Task: estimate the DFT (LDA) result for Sr2ZnWO6 (space group No. 14) (biaxially strained by +1% in the (001) plane).
Answer: calculated lowest direct bandgap 3.065 eV

Task: estimate the DFT-r2SCAN result for Lu3NiO6 (space group No. 36).
Answer: largest local spin magnetic moment μ_spin 1.880 Bohr magnetons

Q: What does PBE0@PBE give for In4Te2SeS (space group No. 156) (P3m1 configuration, 12% heteroatomic pairs)?
A: The calculated band gap is 0.91 eV.

Q: What does rSCAN give for selenospinel CuRh2Se4 (at 20 gigapascals)?
A: The electronic DOS in a window of about ±0.4 eV centered on the Fermi energy is 0.390 states/eV per atom.

Q: What does DFT (LDA) give for AlSb (space group Pa-3) (remark: doubtful: it includes the strain energy of another functional's geometry)?
A: The formation energy is -0.06 eV/atom.
Measurements on AlSb (zincblende, F-43m) find a formation enthalpy of -50.2 kJ/mol (300 K).

Q: What does DFT-PBE give for CdZnPt2F12 (space group No. 2) (biaxially strained by -1.5% in the (001) plane)?
A: The E(ε) − E(0) is 1.160 meV atom⁻¹ and the average in-plane normal stress (+ tensile, − compressive) is -0.705 GPa.

Q: What does PW91 give for a 2D slab of HgPSe2S?
A: The CBM depth below vacuum is 4.45 eV.

Task: estimate the DFT-PBEsol result for a sheet of TiPBr (+1.5% uniaxial strain in its plane, at right angles to a shortest lattice vector) (remark: doubtful).
Answer: electronic DOS in a window of about ±0.2 eV centered on the Fermi energy 0.187 states/eV per atom

Q: What does MACE-MPA-0+D3(BJ) (machine-learned potential) give for In4Se3S (space group P3m1)?
A: The incompressibility is 29 GPa.

Q: What does DFT-PBEsol give for Ag9CuIn2Sn4 (space group No. 8)?
A: The formation energy is 0.01 eV/atom.

Task: estimate the DFT-PBEsol result for 4H-SiC (space group No. 186) (under biaxial strain of -1.5% in the (10-10) plane, other dimensions fixed).
Answer: calculated band gap 2.06 eV
When unstrained SiC (4H, P63mc) is measured, the band gap is 3.23 eV (approximate).

Q: What does r2SCAN+D3(BJ) give for NbOCl3 (space group P-421m) (+2.4% uniaxial strain along [100])?
A: The average volume per atom is 23.1 Å^3/atom.
Experiment gives unstrained NbOCl3 (P-421m) a volume of 23.43 Å³/atom (diffraction).

Q: What does rigid-ion Morse (force field) give for tetragonal perovskite BaTiO3 (biaxially strained by +1.6% in the (100) plane) (remark: doubtful)?
A: The lowest ω_opt(Γ) (< 0 if imaginary) is 186.8 cm-1.

Q: What does r2SCAN+D4 give for B2NP (space group No. 38) (at 1 gigapascals)?
A: The average volume per atom is 12.2 Å^3/atom.

Q: What does HSEsol give for a sheet of CoCl2?
A: The CBM depth below vacuum is 4.19 eV.

Task: estimate the PET-MAD-S 1.6 (machine-learned potential) result for NaNbN2 (space group No. 166) (biaxially strained by +2% in the (0001) plane).
Answer: E(ε) − E(0) 13.12 meV atom⁻¹ and average in-plane normal stress (+ tensile, − compressive) 8.681 GPa